First-principles data

With SCAN, we obtain for CdSe in Fm-3m (at 0.5 GPa) a V/N of 22.7 A^3/atom. In the lab, CdSe (P63mc) at ambient pressure shows a volume of 28.05 Å³/atom (diffraction).
Calculations on Ta2CAs in R3m with DFT-r2SCAN yield a V/N of 14.1 A^3/atom.
With r²SCAN+rVV10, we obtain for SnGe3S4 in Pm (under biaxial strain of +1.2% in the (001) plane) a V/N of 22.3 A^3/atom.
With AM05, we obtain for ZnGaSnBi2Sb in Imm2 a V/N of 33.4 A^3/atom.
With DFT (LDA), we obtain for gamma′-trinickel aluminide in Pm-3m (under biaxial strain of +1.6% in the (001) plane) (remark: doubtful) a V/N of 10.6 A^3/atom.
Calculations on Ca2SnO4 (calcium orthostannate) in Pbam with vdW-DF3-opt1 yield a V/N of 13.0 A^3/atom. Experiment gives it a volume of 13.02 Å³/atom (diffraction).
With TM, we obtain for Mg2AgGaTe4 in I-42m a V/N of 31.5 A^3/atom.
Calculations on Cd4SSeTe2 in Cm with DFT-HSE06 yield a V/N of 31.1 A^3/atom.